Within PBEsol, 211 MAX phase AlV$_2$C is found to have a rigidity modulus μ of the isotropic aggregate of 142 GPa, a Young's modulus of a randomly oriented polycrystal of 338 GPa, an isotropic Poisson's ratio of 0.194, an elastic tensor component C$_{11}$ of 361 GPa, an elastic tensor component C$_{12}$ of 78.5 GPa and an elastic tensor component C$_{13}$ of 109 GPa. Experimentally, it has a shear modulus of 116 GPa (polycrystal, ultrasonic speeds of sound), a Young's modulus of 277 GPa (polycrystal, sound velocity) and a Poisson's ratio of 0.2 (211 MAX phase).
tetragonal MgH$_2$ was studied in OFR2, where its volume per atom equals 9.9 Å³/atom. Experimentally, it has a volume of 10.27 Å³/atom (diffraction).
Tl3VS4 (I-43m) (on the r2SCAN+rVV10 structure) was studied in G0W0 from PBE, where its calculated lowest direct bandgap equals 2.93 eV. In experiments on it, the band gap is 1.76 eV (cubic, photoconductivity).
Within vdW-DF3-opt2, wurtzite ZnO (P6$_3$mc, #186) is found to have a volume per atom of 12.0 Å³/atom. When it is measured, the volume is 11.80 Å³/atom (diffraction).
Within LDA, rutile CrO$_2$ is found to have a volume per atom of 9.0 Å³/atom. Measurements on CrO2 (P42/mnm) find a volume of 9.50 Å³/atom (diffraction).
Within r2SCAN+rVV10, zinc-blende CdTe (F-43m, #216) is found to have a ΔH$_f$ of -0.52 eV/atom. In experiments on CdTe (F-43m), the formation enthalpy is -22.1 kcal/mol (zincblende).
1T-TiTe$_2$ (P-3m1, #164) was studied in HSEsol, where its calculated energy gap equals 0.00 eV. In experiments on TiTe2 (P-3m1), the band gap is 0 eV (metallic, no gap).
Within r2SCAN+D3, LaTi2Al20 (Fd-3m) is found to have an a-axis lattice constant of 14.567 angstrom. In the lab, it shows a = 14.771 Å (298 K, diffraction).